Sc4CP2 (No. 139) by r2SCAN+SOC => formation energy -1.13 eV/atom
rock-salt SrO (No. 225) by RPA@r2SCAN => formation energy -3.03 eV/atom; vs observed: formation enthalpy -592 kJ/mol (298 K, Kubaschewski thermochemical tables)
KAuSe2 (P4/mbm) by AM05 (remark: doubtful: it includes the strain energy of another functional's geometry) => formation energy -0.56 eV/atom
V2Mo2STe7 (No. 156) by r2SCAN+D3(BJ) (remark: doubtful: it includes the strain energy of another functional's geometry) => formation energy -0.44 eV/atom
Hf2Si (No. 140) by r²SCAN => formation energy -0.79 eV/atom; vs observed: formation enthalpy -0.65 eV/atom (298 K)
V5Se2 (No. 139) by optB88-vdW (remark: doubtful: it includes the strain energy of another functional's geometry) => formation energy -0.36 eV/atom
stannite-type ZnCu2GeSe4 by r²SCAN => formation energy -0.43 eV/atom
AlAuZr2 (No. 139) by MACE-MPA-0 (machine-learned potential) => formation energy -0.49 eV/atom
Hf3SSeTe4 (No. 156) by r²SCAN (remark: doubtful: it includes the strain energy of another functional's geometry) => formation energy -1.21 eV/atom
Ru2Rh4CoCu (C222) by MACE-MPA-0 (machine-learned potential) => formation energy 0.12 eV/atom
AuNaH2S2 (No. 6) by PBEsol => formation energy -0.33 eV/atom
Rh8Ag (I4/mmm) by r²SCAN => formation energy 0.27 eV/atom
CuRh6Mg (No. 12) by r²SCAN (remark: doubtful: it includes the strain energy of another functional's geometry) => formation energy -0.10 eV/atom
In4Cu (No. 229) by PBEsol => formation energy 0.08 eV/atom
VNbSe4 (No. 6) by r2SCAN+D3(BJ) => formation energy -0.92 eV/atom
NbK3O4 (No. 121) by LDA (remark: doubtful: it includes the strain energy of another functional's geometry) => formation energy -2.42 eV/atom
Pb2Si5C5Sn2 (No. 160) by MACE-MPA-0 (machine-learned potential) => formation energy 0.43 eV/atom
Y2ScAlO6 (C2/m) by SevenNet-0+D3(BJ) (machine-learned potential) => formation energy -3.51 eV/atom
AlIn4P3Sb2 (No. 44) by PET-MAD-S 1.6 (machine-learned potential) => formation energy -0.31 eV/atom
AuBF5 (No. 85) by PET-MAD-S 1.6 (machine-learned potential) (remark: doubtful: it includes the strain energy of another functional's geometry) => formation energy -2.12 eV/atom
PbY2 (No. 129) by SCAN (remark: doubtful: it includes the strain energy of another functional's geometry) => formation energy -0.68 eV/atom
Zr2Si (No. 189) by PET-MAD-S 1.6 (machine-learned potential) => formation energy -0.77 eV/atom; vs observed: Zr2Si (I4/mcm): formation enthalpy -210 kJ/mol, or -0.724 eV/atom (298 K)
Cd5SnS2Se4 (No. 12) by PET-MAD-S 1.6 (machine-learned potential) => formation energy -0.63 eV/atom
InAl5NP3As2 (No. 6) by LDA (remark: doubtful: it includes the strain energy of another functional's geometry) => formation energy -0.47 eV/atom
Zn2Eu2SiGe (No. 187) by PBEsol => formation energy -0.60 eV/atom
C13H10N4O5 (No. 5) by PBEsol+D3(BJ) (remark: doubtful: it includes the strain energy of another functional's geometry) => formation energy -0.19 eV/atom
Al3Ga2O8 (No. 12) by PBEsol => formation energy -2.49 eV/atom
Ba2RhZnSe6 (Fm-3m) by r²SCAN => formation energy -0.96 eV/atom
SrNa4Te2F2 (No. 123) by r2SCAN+D4 (remark: doubtful: it includes the strain energy of another functional's geometry) => formation energy -1.81 eV/atom
Ta6ZrC7 (No. 12) by SCAN (remark: doubtful: it includes the strain energy of another functional's geometry) => formation energy -0.69 eV/atom
ZrNb3Fe (R3m) by MS-PBEl (remark: doubtful: it includes the strain energy of another functional's geometry) => formation energy 0.12 eV/atom
Sn2BO3Br (No. 150) by PBEsol => formation energy -1.68 eV/atom